{"formula": "Al3InP2As2", "sg": "#160", "xc": "PET-OMat-S+D3(BJ) (machine-learned potential)", "V/N [A^3/atom]": 22.8}
{"formula": "Sc2Sr3O6", "sg": "#139", "xc": "GW (G0W0 from r2SCAN)", "calculated energy gap [eV]": 4.08}
{"formula": "Cd2SnO4", "sg": "Pbam", "case": "+2.4% shear strain between [001] and [010]", "xc": "hybrid DFT (HSE06)", "average distance from each atom to its closest neighbor [Å]": 2.121, "shortest center-to-vertex distance in the Sn coordination polyhedron [Å]": 2.046, "longest Sn bond length in the first coordination shell [Å]": 2.102}
{"formula": "OsB", "sg": "Immm", "xc": "r2SCAN+SOC", "V/N [A^3/atom]": 10.5}
{"formula": "PbMgCs2Te4", "sg": "#121", "xc": "hybrid DFT (HSE06)", "unit-cell edge length a [Å]": 9.310, "cell length c [Å]": 7.578, "calculated density [g cm⁻³]": 5.096, "average distance from each atom to its closest neighbor [Å]": 3.087}
{"formula": "Y2CN2O2", "sg": "#164", "case": "+6.75% shear strain between [11-20] and [1-100]", "xc": "DFT (r2SCAN)", "average distance from each atom to its closest neighbor [Å]": 1.786, "shortest center-to-vertex distance in the Y coordination polyhedron [Å]": 2.206, "longest Y bond length in the first coordination shell [Å]": 2.657}
{"formula": "rhombohedral BiBa2SbO6", "case": "at 2 GPa", "experiment": "BiBa2SbO6 (R-3) at ambient pressure: volume 15.66 Å³/atom (diffraction)", "xc": "SevenNet-0 (machine-learned potential)", "V/N [A^3/atom]": 16.0}
{"formula": "Ga", "sg": "Cmcm", "case": "at 9 GPa", "experiment": "Ga (Cmcm): a = 2.9, b = 8.13, c = 3.17 Å (257 K, diffraction, on the paper's own axes); Ga (orthorhombic, Cmce) at ambient pressure: density 5.9 g/cm³ (293 K)", "xc": "DFT-PBEsol", "unit-cell edge length a [Å]": 2.645, "cell length c [Å]": 3.138, "calculated density [g cm⁻³]": 7.117, "average distance from each atom to its closest neighbor [Å]": 2.607, "shortest center-to-vertex distance in the Ga coordination polyhedron [Å]": 2.607, "longest Ga bond length in the first coordination shell [Å]": 2.755}
{"formula": "Ba3SrCa2S6", "sg": "Cm", "xc": "DFT (r2SCAN)", "enthalpy of formation [eV per atom]": -2.42}
{"formula": "CrRb2Br4", "sg": "#139", "case": "on the lattice of Rb2CrCl4", "xc": "OFR2", "density of states within about 0.2 eV of the Fermi energy [states/eV per atom]": 0.134, "spin polarisation of the electronic states near the Fermi level [%]": 100, "largest atomic spin magnetic moment [Bohr magnetons]": 3.708}
{"formula": "Al2In3As2Sb3", "sg": "#160", "xc": "DFT (r2SCAN)", "remark": "without LO-TO splitting", "highest Γ-point phonon frequency [cm^-1]": 342}
{"formula": "Mg2TeF2", "sg": "#139", "xc": "HLE17", "density of states within about 0.2 eV of the Fermi energy [states/eV per atom]": 0.112}